orthorhombic Br4 Cs2 Mg1 in Pnma, orthorhombic
functional: r2SCAN+rVV10
bulk modulus B_0: 13 GPa

trigonal Cs1 Nb2 Sb2 in P-3m1, trigonal
functional: r2SCAN+rVV10
formation enthalpy: -0.41 eV/atom

tetragonal Nb8 O12 Rb3 in I4mm, tetragonal
functional: DFT-r2SCAN
modulus of rigidity (G): 59 GPa
tensile modulus: 149 GPa

trigonal Al1 Ge1 W1(11-20) in P3_212, trigonal
functional: DFT-r2SCAN
E_vac − E_F: 4.50 eV

rhombohedral Gd1 Ge15 Rh1 Ru15 in R3, rhombohedral
functional: DFT-r2SCAN
density: 10.12 g/cc
energy relative to competing phases: 104 meV per atom
cohesive energy: 5.31 eV/atom

EuMg7Ga8Al8O32 in C2
functional: DFT-HSE06
calculated energy gap: 0.43 eV

tetragonal Pd1 Ta2 W1(0 0 1) in P4/nmm, tetragonal
functional: DFT-r2SCAN
remark: on (001), next to Pd
H2O dissociation barrier starting from the gas-phase molecule at the r2SCAN level: 0.41 eV
dissociation barrier of adsorbed H2O (r2SCAN): 0.87 eV
E_TS(H2O dissociation, r²SCAN): 0.41 eV
energy of dissociatively adsorbed H2O with adjacent fragments, using the r²SCAN functional: -0.54 eV

monoclinic K1 O3 Rb1 Sn1 in C2/c, monoclinic
functional: DFT-r2SCAN
density: 4.32 g/cc
energy relative to competing phases: -3 meV per atom
cohesive energy: 3.98 eV/atom

rhombohedral C2 Na1 S2 Ta1 Zr2(0001) in R-3m, rhombohedral
functional: the study of adsorption in HSE06 (starting from r2SCAN's structures)
adsorption energy E_ads of H at the HSE06 level: 0.46 eV

triclinic Bi1 Br1 Cl2 S2 Se2 W2 in P1, triclinic, phosphorus replacing sulfur (P_S)
functional: the study of a defect (r2SCAN+rVV10, against HSE06's band edges, with one trapped carrier's self-interaction removed)
defect formation energy E_f (E_F at midgap, most favorable chemical potentials): 0.52 eV

trigonal As2 Ba1 O6 in P-31m, trigonal
functional: DFT-r2SCAN
calculated energy gap: 4.31 eV

tetragonal Mg3 O10 W2 in P4_2/mnm, tetragonal
functional: r2SCAN+U
maximum atomic magnetic moment μ_max: 0.77 μB
μ_0M_s: 0.00 T
min(E_non-FM) − E_FM: -2 meV per magnetic atom

Hf6N2Po in C2221
functional: DFT-r2SCAN
formation enthalpy: -0.95 eV/atom

CsTi24Ta6Ga9C18O6 in P-62m
functional: DFT-r2SCAN
density: 6.44 g/cc
energy relative to competing phases: 34 meV per atom
cohesive energy: 6.53 eV/atom
density of states at the Fermi level: 0.39 per eV per atom

hexagonal Al1 Te1 in P6_3/mmc, hexagonal
functional: DFT-HSE06
calculated smallest direct gap: 2.80 eV
calculated electronic band gap E_g with SOC included: 1.84 eV
density: 3.79 g/cc
energy relative to competing phases: 5 meV per atom

orthorhombic Lu1 Si1 in Pnma, orthorhombic
functional: DFT-r2SCAN
formation enthalpy: -0.85 eV/atom

Cs10ICl9 in P4/mmm
functional: r2SCAN+rVV10
bulk modulus B_0: 20 GPa

triclinic Ca7 Mn1 O32 Ta1 W7 in P1, triclinic
functional: r2SCAN+U+rVV10
formation enthalpy: -2.76 eV/atom

triclinic Mo1 N1 Nb3 O27 Y12 in P1, triclinic
functional: DFT-HSE06
formation enthalpy: -3.29 eV/atom

rhombohedral As2 Be1 K4 in R-3m, rhombohedral
functional: the study of doping limits (r2SCAN+rVV10, against HSE06's band edges)
p-type doping limit relative to the valence band maximum: 0.75 eV
n-type doping limit below the CBM: -0.83 eV

Pd2(SeO3)(TeO3) in Pm, (010) surface
functional: r2SCAN+rVV10
valence band maximum below the vacuum level: 5.68 eV

Td-MoTe2(0 0 1), slab: large
functional: r2SCAN+rVV10
adsorption energy of O from the exchange-correlation functional chosen for this run: 2.12 eV
OOH adsorption energy with the functional used in this calculation: 4.18 eV
E_ads(O) − E_ads(OOH) (functional of the try): -2.06 eV

orthorhombic ordered Cd0.75Zn0.25O in Pmn2_1, orthorhombic
functional: DD-RSH-CAM with spin-orbit coupling
calculated energy gap: 1.91 eV
experiment: Cd0.75Zn0.25O (alloy, Fm-3m): optical gap = 2.8 eV

tetragonal ordered HfCoSb0.5As0.5 in I-42d, tetragonal
functional: first-order quasi-harmonic phonons in HSE06 (with r2SCAN's k-mesh correction)
quasi-harmonic atomic volume at room temperature (HSE06): 17.14 Å³ per atom
fraction of the positive expansion contribution compensated by NTE modes (mode Grüneisen parameter γ_i < 0) at room temperature, calculated with HSE06: 0.00 %